First-principles data

With r²SCAN, we obtain for a (130)-oriented Ga4Fe10V5Ge surface (space group I4/m, no. 87) a surface energy σ of 2.27 J/m². With r²SCAN, we obtain for Rb5ZnGeBr3 (space group P21/m) an enthalpy of formation of -1.25 eV per atom. Calculations on a (100)-oriented VMgO2 surface (space group Fd-3m, no. 227) with r²SCAN yield a surface energy σ of 1.26 J/m². Calculations on half-Heusler SnNiZr with r²SCAN yield a calculated bandgap energy of 0.61 eV. Measurements on it find a band gap of 0.45 eV (half-Heusler, single crystal, optical reflectivity with Kramers-Kronig analysis). Calculations on AlFe2B2 MAB phase with r²SCAN yield a shear modulus of elasticity of 156.6 GPa and a Young modulus of 383 GPa. Measurements on it find a shear modulus of 107.7 GPa (298 K, mechanical resonance) and a Young's modulus of 264.5 GPa (298 K, mechanical resonance). With r²SCAN, we obtain for Cr2Si (space group P31m) a net magnetization of 0.08 Bohr magnetons per atom. With r²SCAN, we obtain for antifluorite Be2C a bulk modulus K of 207 GPa. With r²SCAN+rVV10, we obtain for BiGeRuO7 (space group P1, no. 1) (remark: the magnetic order is undecided) a net magnetization of 0.05 Bohr magnetons per atom. Calculations on VNbAsP (space group P2_1/m, no. 11) with r²SCAN yield a net magnetization of 0.00 Bohr magnetons per atom. With r²SCAN, we obtain for ZnHgF4 (space group C2/c, no. 15) an enthalpy of formation of -2.08 eV per atom. Calculations on Pt5Ir2Mn4Mg (space group P4/mmm, no. 123) with r²SCAN yield an enthalpy of formation of -0.48 eV per atom. With r²SCAN, we obtain for the (110) surface of CuAlSi2N4 (space group I-4) an ionization energy of 5.10 eV.